Computed values

## monoclinic HgMnF6 [C2/m, No. 12]
BEEF-vdW results
net spin moment: 0.38 μ_B/atom

## trigonal GaAl3As3Sb [P3m1, No. 156], (11-20) face, d_slab = 10.2 Å
DFT-LDA results
theoretical lowest direct band-gap energy E_dir: 1.206 eV

## tetragonal CaMnRuSi2 [I-4m2, No. 119], (100) face, d_slab = 7.9 Å
DFT (r2SCAN) results
specific surface energy: 1.76 J m⁻²

## orthorhombic CrIn2Se4 [Imma, No. 74], neutral Cr-on-In antisite (6-fold site), 28-atom supercell, referenced to the pure elements
r2SCAN+rVV10 results
remark: doubtful: it includes the strain energy of another functional's geometry
E_f: -0.35 eV

## Ta2WGe3Si3 [C2], Hf substituting for Ta, 1 in 6
rev-vdW-DF2 results
DOS within ~0.4 eV of E_F: 0.297 states/eV per atom

## Ni3AuInBi [P3m1]
SevenNet-0 (machine-learned potential) results
remark: without LO-TO splitting
highest optical phonon frequency at Γ: 178 cm-1

## orthorhombic Nb6WIr [Amm2, No. 38]
DFT (r2SCAN) results
DOS within ~0.4 eV of E_F: 0.649 states/eV per atom

## rhombohedral antimony tritelluride [R-3m, No. 166], Lu at the Sb position, 1 out of 14
r2SCANh results
theoretical widest gap in the density of states around E_F: 0.916 eV
theoretical gap between the highest occupied and lowest unoccupied levels: 0.916 eV
observed: undoped Sb2Te3 (R-3m): band gap = 0.28 eV